Formula & Space group & System & Theory & Remark & Result & lab value \\
\hline
Ga2 In3 N5 & I$\bar{4}$m2 & - & AK13 & - & calculated band gap 0.81 eV & - \\
rutile HfO2 & P42/mnm & -1% biaxial strain in the (001) plane & TM & - & volume 12.3 Å³ per atom & unstrained HfO2 (P21/c): volume = 11.53 Å³/atom (diffraction) \\
Ge2 S3 Se1 & Pm & - & LDA & - & formation energy -0.29 eV per atom & - \\
Au2 Ba1 & P6/mmm & - & PBEsol & - & lowest optical phonon at the zone centre (negative if imaginary) 47.23 cm⁻¹ & - \\
In4P2BiSb & P-4m2 & - & PBEsol+D3 & - & formation energy -0.03 eV per atom & - \\
Cd2MgZnS2Se2 & Pm & - & PBEsol & - & hole mass (harmonic mean over directions) 0.320 m_e; shear modulus (Hill average) 18.32 GPa; Young's modulus (Hill average) 49.70 GPa; highest zone-centre vibration of the computed cell 330.0 cm⁻¹; energy of mixing from CdZnSSe and CdMgSSe in the Pm structure -10.57 meV/atom; Poisson's ratio (Hill average) 0.357 & - \\
C1 Si7 & I$\bar{4}$2m & - & r2SCAN & - & bulk modulus 117 GPa & - \\
C1 Si1 & I2$_{1}$2$_{1}$2$_{1}$ & -1% biaxial strain in the (001) plane & r2SCAN & - & longest distance from Si to its first shell of neighbours 2.219 Å; strain normal to the (001) plane 0.688 % & - \\
Ni4MgIn5Sn2 & P-42m & - & PET-OMat-S (machine-learned potential) & - & formation energy -0.16 eV per atom & - \\
Bi1 Br6 K2 Li1 & R3 & - & PBEsol & - & volume 32.1 Å³ per atom & - \\
Pt1 Ru1 Sc2 & P4/mmm & +3% biaxial strain in the (100) plane, other dimensions held & HSE06 & doubtful & density of states within about 0.2 eV of the Fermi level 0.188 states/eV per atom; mean Fermi velocity 6.680 10⁵ m/s & - \\
LaFeC & P4/nmm & - & PBEsol & - & density of states within about 0.4 eV of the Fermi level 0.986 states/eV per atom; highest zone-centre vibration of the computed cell 566.2 cm⁻¹ & - \\
Ag3 Br3 I1 Na1 & Cm & - & r²SCAN+D3(BJ)-ATM & doubtful: it includes the strain energy of another functional's geometry & energy of mixing from Ag4Br3I and Na4Br3I in the I-42m structure 0.837 meV/atom & - \\
Ir1 K1 S2 & R3m & - & HSE06 & - & lattice constant a 3.679 Å; lattice constant c 20.55 Å; density 6.108 g/cm³; mean distance to the nearest neighbour 2.575 Å; shortest distance from K to its first shell of neighbours 3.096 Å; longest distance from K to its first shell of neighbours 3.980 Å & - \\
Al3 Cu4 Mo1 & P4/mmm & - & HSE06 & - & elastic constant C33 152.3 GPa; elastic constant C44 88.00 GPa; Poisson's ratio (Hill average) 0.345; longitudinal speed of sound in a polycrystal 5.567 km/s; transverse speed of sound in a polycrystal 2.711 km/s; elastic Debye temperature 382.7 K & - \\
C1 Mn2 & I4/mcm & on the lattice of Mn2B & r2SCAN & - & density of states within about 0.2 eV of the Fermi level 0.803 states/eV per atom; spin polarisation near the Fermi level 43.75 %; largest spin moment on one atom 2.034 μB & - \\
Co3 Ta4 & P6/mmm & - & PBEsol & - & lowest optical phonon at the zone centre (negative if imaginary) 69.71 cm⁻¹; resistivity from phonons at 300 K (in the basal plane) 47.76 μΩ cm; resistivity from phonons at 300 K (along c) 19.69 μΩ cm; electron-phonon coupling constant λ 0.474; electrons' mean free path at 300 K 3.536 nm & - \\
Br1 Cd1 Cl2 I3 Ir1 Rb1 & P1 & - & PBEsol & - & longitudinal speed of sound in a polycrystal 1.990 km/s; transverse speed of sound in a polycrystal 0.909 km/s; elastic Debye temperature 93.29 K & - \\
Cl1 Li1 O2 & C2/c & - & MACE-MPA-0 (machine-learned potential) & - & shear modulus (Hill average) 16.93 GPa; Young's modulus (Hill average) 43.73 GPa; Poisson's ratio (Hill average) 0.292; longitudinal speed of sound in a polycrystal 4.853 km/s; transverse speed of sound in a polycrystal 2.631 km/s; elastic Debye temperature 375.4 K & - \\
Au6 Cd1 Pd1 & I4/mmm & - & r2SCAN & - & volume 17.4 Å³ per atom & - \\
Hg1 S3 Se1 Zn3 & Pmm2 & - & PBEsol & - & formation energy -0.62 eV per atom & - \\
Cu1 Pt1 Ti1 & P6$_{3}$/mmc & - & optB88-vdW & - & density of states within about 0.2 eV of the Fermi level 0.767 states/eV per atom & - \\
Al1 Ca1 Ir2 Zr1 & I$\bar{4}$m2 & - & HSE06 & without LO-TO splitting & highest zone-center phonon frequency 317 cm⁻¹ & - \\
CuCd2GaSe4 & I-42m & - & r²SCAN+SOC & doubtful: it includes the strain energy of another functional's geometry & formation energy -0.65 eV per atom & - \\